First-principles data

Compound  Symmetry  System  Functional  Remark  Result  measured
SrCu2Te2  I4/mmm  -2.4% uniaxial strain along [100]  BLYP  -  calculated smallest direct gap 0.436 eV  -
baddeleyite-type NbNO  P2₁/c, No. 14  +1.5% biaxial strain in the (010) plane, other dimensions held  hybrid DFT (HSE06)  -  calculated smallest direct gap 3.077 eV; elastic strain energy 8.554 meV per atom; avg. in-plane stress (+ = tension) 8.300 GPa  NbNO (P21/c): band gap 2.1 eV (film)
NaH2N  Cm  -  hybrid DFT (HSE06)  -  calculated smallest direct gap 3.486 eV  -
AgInSeTe  I2₁2₁2₁, No. 24  -  hybrid DFT (HSE06)  -  calculated smallest direct gap 0.935 eV  -
yttrium monoaluminate perovskite  -  +2.4% uniaxial strain along [100], other dimensions held  DD-r2SCANH  -  calculated smallest direct gap 8.661 eV  -
Cs₂Sr₂BiAs  P4mm, No. 99  -  MS2  -  calculated smallest direct gap 1.229 eV  -
IBr₃  P1̄, No. 2  -  HSE06+D3  -  calculated smallest direct gap 2.342 eV  -
Li₂CdGeSe₂Te₂  Fmm2, No. 42  +2% biaxial strain in the (010) plane, other dimensions held  hybrid DFT (HSE06)  -  calculated smallest direct gap 1.386 eV; elastic strain energy 4.749 meV per atom; avg. in-plane stress (+ = tension) 1.314 GPa  -
Rb2PdF2I2  Pmm2  -  evGW@r2SCAN  -  calculated smallest direct gap 4.061 eV  -
GaAl₂BP₄  R3m, No. 160  -  hybrid DFT (HSE06)  -  calculated smallest direct gap 1.708 eV  -
SrPb₃O₄  I4mm, No. 107  -  DD-RSH-CAM  -  calculated smallest direct gap 3.823 eV  -
In₄AlAs₅  R3m, No. 160  -  LAK  -  calculated smallest direct gap 0.867 eV  -
CdBeSSe  Cm, No. 8  -  hybrid DFT (HSE06)  -  calculated smallest direct gap 2.437 eV  -
TiNH  F4̄3m, No. 216  -  AM05  -  calculated smallest direct gap 0.428 eV  -
wurtzite AlN  P63mc  -  hybrid DFT (HSE06)  -  calculated smallest direct gap 5.614 eV  band gap 6.28 eV (hexagonal, 0 K)
SrOBr  C2/m, No. 12  on the lattice of CaOBr  HSE06+D3  -  calculated smallest direct gap 5.048 eV  -
Mg₂Al₂Te₄Se  P3̄m1, No. 164  -1% uniaxial strain along [1-100]  ωB97X  -  calculated smallest direct gap 6.105 eV  -
MgCd₅Te₆  C222, No. 21  -  hybrid DFT (HSE06)  -  calculated smallest direct gap 1.784 eV  -
BeHg₄Se₅  I4̄, No. 82  -  hybrid DFT (HSE06)  -  calculated smallest direct gap 0.593 eV  -
wurtzite cadmium(II) selenide  P6₃mc, No. 186  +1% biaxial strain in the (10-10) plane  DFT (LDA)  -  calculated smallest direct gap 0.344 eV  unstrained CdSe (P63mc): band gap 1.74 eV (300 K)
SiSn  Cm, No. 8  at 1.5 GPa  HSEsol  doubtful  calculated smallest direct gap 0.491 eV  -
LuCoH₆  R3̄m, No. 166  +2.25% biaxial strain in the (0001) plane, other dimensions held  hybrid DFT (HSE06)  -  calculated smallest direct gap 3.425 eV  -
pyrite platinum dinitride  -  -  optB86b-vdW  -  calculated smallest direct gap 1.754 eV  -
In₅GaN₆  P2/m, No. 10  -  hybrid DFT (HSE06)  -  calculated smallest direct gap 1.313 eV  -
LaInSe₂  R3m, No. 160  -  hybrid DFT (HSE06)  -  calculated smallest direct gap 2.311 eV  -
AgAlS2  P3m1  -3% biaxial strain in the (0001) plane  MVS  -  calculated smallest direct gap 2.442 eV  unstrained AgAlS2 (I-42d): band gap 3.13 eV (single crystal, room-temperature gap)
B₇NAs₆  I4̄m2, No. 119  -  hybrid DFT (HSE06)  -  calculated smallest direct gap 0.937 eV; hole conductivity effective mass (directional harmonic mean) 0.262 m0  -
CsAg₂Cl₂I  P2₁/m, No. 11  -  DD-RSH-CAM  -  calculated smallest direct gap 4.960 eV  -
lanthanum oxide fluoride (LaOF)  F4̄3m, No. 216  -  MS2  -  calculated smallest direct gap 5.263 eV  -
KRb₂Cu₃P₂  R3̄m, No. 166  -  WC  -  calculated smallest direct gap 1.345 eV  -
MgCdHgS₃  P4̄m2, No. 115  -  DFT (r2SCAN)  -  calculated smallest direct gap 1.398 eV  -
In₂PAs  P3m1, No. 156  -  hybrid DFT (HSE06)  -  calculated smallest direct gap 0.839 eV  -